Calculated properties

1. Li2CdCl4 [Fd-3m]: SevenNet-l3i5 (machine-learned potential) mean atomic volume 23 Å³ per atom
2. BaLaFe2O6 [Fm-3m]: MACE-MPA-0 (machine-learned potential) mean atomic volume 13 Å³ per atom
3. zincblende cadmium(II) selenide [F-43m]: PBE mean atomic volume 30 Å³ per atom; vs experimental value: CdSe (P63mc): volume 28.05 Å³/atom (diffraction)
4. In4P2AsSb [Pmm2]: PET-OMat-S (machine-learned potential) mean atomic volume 30 Å³ per atom
5. CoFe3 [P4/mmm]: MACE-MPA-0 (machine-learned potential) mean atomic volume 12 Å³ per atom
6. WMo2 [I4/mmm]: SevenNet-l3i5 (machine-learned potential) mean atomic volume 16 Å³ per atom
7. wurtzite cadmium(II) oxide [P63mc]: PBEsol mean atomic volume 16 Å³ per atom; vs experimental value: CdO (Fm-3m): volume 12.94 Å³/atom (diffraction)
8. PdNiGeSi [Pmn21]: PET-OMat-S (machine-learned potential) mean atomic volume 14 Å³ per atom
9. TiPdSi2 [Pmn21]: PET-MAD-S 1.6 (machine-learned potential) mean atomic volume 14 Å³ per atom
10. CdZnSe2 [P3m1]: Stillinger-Weber (force field) mean atomic volume 25 Å³ per atom
11. fluorite magnesium difluoride: PBE+D3 mean atomic volume 11 Å³ per atom; vs experimental value: MgF2 (P42/mnm): volume 10.87 Å³/atom (diffraction)
12. ZnCdO2 [P4/mmm]: LDA mean atomic volume 11 Å³ per atom